* tetragonal BaRu₂Sb₂ (I4/mmm, #139), ISPIN = 1: r²SCAN bulk modulus 62 GPa
* rhombohedral Si₃N₄ (R3c, #161): GGA-PBE bulk modulus 219 GPa [experimental value: Si3N4 (P63/m): bulk modulus = 270 GPa (equation of state)]
* tetragonal Ta₂WC₂ (I4/mmm, #139): r²SCAN bulk modulus 310 GPa
* CsCl-type YIr, ISPIN = 1: r²SCAN bulk modulus 140 GPa
* orthorhombic PdF₂ (Immm, #71): r²SCAN bulk modulus 71 GPa
* trigonal Li₂EuO₂ (P-3m1, #164): r²SCAN bulk modulus 87 GPa
* cubic CeMgAg₂ (Fm-3m, #225): GGA-PBE bulk modulus 54 GPa
* tetragonal Mg₄VO₅ (I4/mmm, #139): r²SCAN bulk modulus 173 GPa
* monoclinic GdNiC₂ (Cc, #9): r²SCAN bulk modulus 165 GPa
* trigonal Rb₂PtF₆ (P-3m1, #164): r²SCAN bulk modulus 30 GPa
* L12 Zr₃Al: r²SCAN bulk modulus 102 GPa
* monoclinic Al₃AsO₆ (P2₁/m, #11): r2SCAN+rVV10 bulk modulus 136 GPa
* cubic MgPt₃S₄ (Pm-3n, #223), ISPIN = 1: r²SCAN bulk modulus 137 GPa
* hexagonal PaNiSi (P-6m2, #187): r²SCAN bulk modulus 143 GPa
* DyPt2Ga (P63/mmc): GGA-PBE bulk modulus 132 GPa
* tetragonal ScCoC₂ (P4/nmm, #129): r²SCAN bulk modulus 216 GPa
* monoclinic La₃Ir₅Si (C2/m, #12): GGA-PBE bulk modulus 160 GPa
* monoclinic ordered Zr₀.₅Ti₀.₅O₂ (P2/c, #13): GGA-PBE bulk modulus 148 GPa [experimental value: Zr0.5Ti0.5O2 (columbite-type (alpha-PbO2), disordered cations, Pbcn): bulk modulus = 144 GPa (ceramic, 300 K, high-pressure x-ray diffraction)]
* hexagonal Ti₂Cd₇B₂ (P-6m2, #187): r²SCAN bulk modulus 65 GPa
* TmCo2ScO6 (Pmc21): GGA-PBE bulk modulus 208 GPa
* trigonal BaEuBe₂Si₂ (P-3m1, #164): r²SCAN bulk modulus 58 GPa
* cubic YCo (Pm-3m, #221): r²SCAN bulk modulus 73 GPa
* ZrTi2BeN (Cmcm): r²SCAN bulk modulus 151 GPa
* orthorhombic BiInS₃ (Pnma, #62): r²SCAN bulk modulus 36 GPa
* rhombohedral Li₂WSiO₆ (R3, #146): r²SCAN bulk modulus 185 GPa
* hexagonal VPtBe (P6₃/mmc, #194), ISPIN = 1: r²SCAN bulk modulus 217 GPa
* tetragonal MgIn₃ (I4/mmm, #139): GGA-PBE bulk modulus 37 GPa
* cubic Li₂BeSi (F-43m, #216): r²SCAN bulk modulus 66 GPa
* Cs2NaLaF6 (Fm-3m): GGA-PBE bulk modulus 28 GPa
* Zr2Cu (I4/mcm), no spin: r²SCAN bulk modulus 114 GPa
* tetragonal Rb₂LaNb₂O₇Cl (P4/mmm, #123): r2SCAN+rVV10 bulk modulus 65 GPa
* triclinic C₂₀Sb₃O₂F₅ (P1, #1): r2SCAN+rVV10 bulk modulus 86 GPa